Computed values

* tetragonal InPt2Ti2Sb (I-42d): r2SCAN+SOC calculated band gap 0.83 eV
* rhombohedral YCsO2 (R-3m): LAK calculated band gap 3.11 eV
* rhombohedral Bi4Rh4Se3S (R3): optB88-vdW calculated band gap 0.24 eV
* monoclinic TiMo2HfN2 (Pm), at the lattice parameters of HfZr2TiN2: HSE06 calculated band gap 0.00 eV
* PtSeSO8 (Cm), -0.8% biaxial strain in the (010) plane: HSE06+D3(BJ) calculated band gap 3.63 eV
* trigonal Ta2SrO6 (P-31m): MN12-L calculated band gap 5.13 eV [measured: Ta2SrO6 (Pnma): band gap = 4.4 eV (powder, diffuse-reflection absorption spectroscopy)]
* orthorhombic Mo2TaN (Cmmm): r2SCAN+rVV10 calculated band gap 0.00 eV
* monoclinic VLi5O5 (C2/m): HSE06 calculated band gap 2.87 eV
* tetragonal HgLi2Br4 (I-42m), at 0.5 GPa: r²SCAN calculated band gap 2.85 eV
* Si7Ge5P16 (P1): N12 calculated band gap 0.73 eV
* tetragonal SnAlCuSe4 (I-4), +2% (001) biaxial strain: LAK calculated band gap 1.19 eV [measured: unstrained SnAlCuSe4 (tetragonal): band gap = 1.9 eV]
* orthorhombic Mg2GeO4 (Cmc2_1): DD-PBE0+SOC calculated band gap 6.48 eV [measured: Mg2GeO4 (spinel, Fd-3m): optical gap = 5.1 eV (film, spectroscopic ellipsometry)]
* HfGeO4 (Cmmm), +2% biaxial strain in the (001) plane: vdW-DF-cx calculated band gap 1.55 eV
* TiSTe (P-3m1): HSE06 calculated band gap 0.00 eV
* monoclinic TiKO3 (C2/m), at the lattice parameters of KHfO3: HSEsol+SOC calculated band gap 3.15 eV
* trigonal GeGaSbSe (P3m1): r2SCAN+rVV10 calculated band gap 0.46 eV
* orthorhombic SnGa2Sr3Si (Imm2): r2SCAN+rVV10+SOC calculated band gap 0.00 eV
* hexagonal Sr2NI (P6_3/mmc), at 0.5 GPa: HISS+SOC calculated band gap 3.25 eV
* CaGaAlTe4 (P4/nbm): DD-r2SCANH+SOC calculated band gap 1.61 eV
* monoclinic Hf2GePtS8 (C2/m), at the lattice parameters of Hf2SnPtS8: LC-ωPBE calculated band gap 5.68 eV
* Zn2SnTe2Se2 (P2), at 6 GPa: mBJ calculated band gap 0.21 eV
* rhombohedral ordered HgS0.5Se0.5 (R3m): HSE06 calculated band gap 0.00 eV
* trigonal TlGeP (P3m1): LDA calculated band gap 0.00 eV
* BaLaH5 (C2/c): DD-r2SCANH+SOC calculated band gap 3.40 eV